| compound | symmetry | system | method | remark | theoretical electronic band gap [eV] | measured |
|---|---|---|---|---|---|---|
| InGaS2 | P-3m1 | sheet, 3 layers | HSE06@PBE | - | 2.02 | - |
| LiSbSe2 | P21/m | (010) surface, 8.6 Å film | HSE06@PBE | - | 0.96 | - |
| B1 PbTe(001) slab | - | 9.7 Å thick layer | HSE06@PBE | - | 1.23 | bulk PbTe (Fm-3m): band gap = 0.3 eV (approximate) |
| SnCdTe<sub>2</sub>(11-20) slab | R-3m | 6.5 Å thick layer | DFT-PBE | - | 0.00 | - |
| LuH<sub>2</sub> | - | (111) thin film, ~14 Å thick | r2SCAN+D3(BJ) | - | 0.00 | - |
| H<sub>4</sub>FeMnO<sub>4</sub> | P2/m | 2D sheet, layer count 1 | hybrid DFT (HSE06) | not the ground state | 1.67 | - |
| HfO<sub>2</sub>(010) slab | Pca2<sub>1</sub> | 10.1 Å thick layer | DFT (LDA) | - | 3.39 | bulk HfO2 (phase not stated): band gap = 5.8 eV |
| Li2CrO3 | Cc | - | DFT (LDA) | - | 0.00 | - |
| Zr<sub>3</sub>TiPd<sub>4</sub>Sn<sub>4</sub> | P-43m | - | r2SCANh | - | 0.95 | - |
| YInB<sub>2</sub>N<sub>4</sub>(010) slab | Cm | 7.2 Å thick layer | DFT-PBE | - | 1.14 | - |
| Hf<sub>2</sub>TiZrS<sub>8</sub> | P2/m | - | hybrid DFT (HSE06) | - | 1.10 | - |
| Al<sub>2</sub>GaP<sub>2</sub>As(010) slab | Imm2 | 17.6 Å thick layer | GLLB-SC | - | 1.89 | - |
| Hg<sub>2</sub>ZnTe<sub>3</sub>(010) slab | Imm2 | 6.7 Å thick layer | hybrid DFT (HSE06) | - | 1.74 | - |
| YAlScGaN4 | Cm | - | DFT-PBE | - | 1.47 | - |
| B1 CaSe(110) slab | - | 6.3 Å thick layer | hybrid DFT (HSE06) | - | 1.98 | bulk CaSe (NaCl type, Fm-3m): band gap = 3.85 eV (single crystal, 2 K, indirect, X conduction band to Gamma valence band) |
| In<sub>2</sub>CS(11-20) slab | R3m | 7.7 Å thick layer | PBE0 | - | 1.80 | - |
| LaOBiS<sub>2</sub> | P4/nmm | - | DFT (LDA) | - | 0.77 | band gap = 1.1 eV (layered BiS2-type, ceramic, 300 K, ultraviolet photoemission) |
| Cs<sub>2</sub>ZrF<sub>6</sub> | P-3m1 | - | DFT-PBE | - | 6.92 | - |
| AlSb | - | (110) thin film, approx. thickness 13 Å, P instead of the outermost Sb | r2SCAN+rVV10 | - | 0.84 | - |
| VCl3 | R-3 | sheet, 1 layer | revPBE | - | 0.00 | VCl3 (R-3): band gap = 2.08 eV (film, 1 layer, 4.3 K, scanning tunnelling spectroscopy) |
| Sb<sub>2</sub>NbVO<sub>10</sub> | Pm | - | PBE0 | - | 3.07 | - |
| NaCl | - | (001) thin film, ~14 Å thick | HSE06@PBE | - | 6.36 | - |
| 3R-MoS<sub>2</sub> | - | 2D sheet, 2-layer | HSE06@PBE | - | 1.80 | - |
| monoclinic ZrO<sub>2</sub>(001) slab | - | 10.4 Å thick layer | HSE06@PBE | - | 5.46 | bulk ZrO2 (P21/c): band gap = 5.5 eV |